r2SCANh gives Ag2MoO4 in Fd-3m a calculated minimum direct energy gap of 3.33 eV. Experimentally, it has an optical gap of 3.38 eV (the highest of five samples, the lowest being 3.30 eV, at an unstated temperature, by diffuse reflectance, on a powder). CAM-B3LYP gives gamma-silicon nitride in #227 (r2SCAN-optimized structure) a calculated energy band gap of 8.04 eV. In the lab, it shows a band gap of 4.8 eV (cubic spinel, powder, soft X-ray absorption and emission spectroscopy). PBE0 gives B2 ScIr in Pm-3m a net spin moment of 0.00 μ_B/atom. RPBE gives brucite (magnesium dihydroxide) (remark: it relaxed far from the starting structure; without LO-TO splitting) a maximum zone-center phonon frequency (no LO-TO splitting) of 3792 cm⁻¹. Experimentally, it has a highest zone-centre phonon of 3696 cm⁻¹ (brucite, powder, FTIR). B3LYP gives rhombohedral Na2SrGeS4 in #161 an E_form of -1.37 eV per atom. QSGW with the vertex predicts that anduoite (ruthenium diarsenide) (r2SCAN-optimized structure) has a calculated energy band gap of 0.81 eV. As measured, it has a band gap of 0.8 eV (powder, 300 K, optical reflectance). DFT (PBE) gives orthorhombic Li2GeO3 (lithium metagermanate) in #36 (remark: of the electrons alone, at long wavelengths) an index of refraction of 1.74 and an optical anisotropy Δn of 0.0479. When it is measured, the refractive index is 1.73 (orthorhombic, at 589 nm). vdW-DF3-opt2 predicts that fluorite CdF2 in Fm-3m has an elastic stiffness c33 of 178 GPa, an elastic stiffness c44 of 20.4 GPa and an elastic stiffness c66 of 20.4 GPa. Experiment gives CdF2 (Fm-3m) a C44 of 22 GPa (fluorite, single crystal, 295 K). BEEF-vdW gives hcp thulium a longitudinal sound speed of 3.10 km s⁻¹, a S-wave velocity VS of 1.83 km s⁻¹ and a Debye temp. of 194 K. Experimentally, it has a longitudinal speed of sound of 3.02 km/s, a transverse speed of sound of 1.809 km/s (293 K) and a Debye temperature of 200 K. OFR2 gives trigonal Pd3P2S8 (palladium thiophosphate) in #164 an E_form of -0.35 eV per atom. revPBE+D3 predicts that orthorhombic Ba3Tb2P4S16 in #60 has an E_form of -1.27 eV per atom. HSEsol gives Mn3Al2Si3O12 garnet a unit cell dimension a of 11.528 Å. In the lab, Mn3Al2Si3O12 (Ia-3d) shows a = 11.62 Å (291.9 K, X-ray powder diffraction at 18.7 °C). DFT (PBEsol) predicts that orthorhombic YFeO3 in Pnma (remark: in its own antiferromagnetic order) has a net spin moment of 0.00 μ_B/atom. vdW-DF2 gives strontianite (strontium carbonate) an atomic volume of 13.7 Å³ per atom. Measurements on it find a volume of 12.76 Å³/atom (diffraction). PBE0 gives rhombohedral Th3N4 (thorium(IV) nitride) in #166 an E_form of -1.74 eV per atom. Measurements on it find a formation enthalpy of -309 kcal/mol (298 K). r2SCAN meta-GGA predicts that phenacite-type lithium tungsten oxide has an atomic volume of 13.5 Å³ per atom. When it is measured, the volume is 13.61 Å³/atom (diffraction). DFT (PBEsol) predicts that chalcopyrite CdGeP2 in I-42d (on the r2SCAN structure) (remark: on the structure from r²SCAN, of the electrons alone, at long wavelengths) has an index of refraction of 3.60 and an optical anisotropy Δn of 0.0437. In the lab, it shows a refractive index of 3.15 (chalcopyrite, at 10600 nm) and a size of the birefringence of 0.0135 (at 2100 nm, optically positive, prism). vdW-DF2 gives tetragonal Nd10OSe14 in #142 an E_form of -2.04 eV per atom. HSEsol gives Nd2Zr2O7 in Fd-3m (remark: the highest polar mode's) an ωTO(Γ) of 514 cm⁻¹. r2SCAN+rVV10 gives GaNb4S8 in F-43m a cohesive energy (Ec) of 5.42 eV per atom. rev-vdW-DF2 gives rhombohedral gallium trifluoride a unit cell dimension a of 4.938 Å and a unit-cell edge length c of 13.260 Å. In the lab, it shows a = 5.012, c = 12.99 Å (293 K, diffraction). HSE06 hybrid DFT gives monoclinic SrCrO4 (strontium chromate) in #14 (r2SCAN-optimized structure) a calculated minimum direct energy gap of 4.31 eV. HSEsol gives PbCl2-type thorium(IV) sulfide a unit cell dimension a of 7.207 Å, a lattice parameter b of 4.240 Å and a unit-cell edge length c of 8.548 Å. When ThS2 (Pnma) is measured, a = 7.267, b = 4.273, c = 8.615 Å (diffraction, on the paper's own axes). HSE06 hybrid DFT predicts that Dy-211 (BaDy2CuO5) (remark: 4f levels left out) has a calculated minimum direct energy gap of 3.77 eV.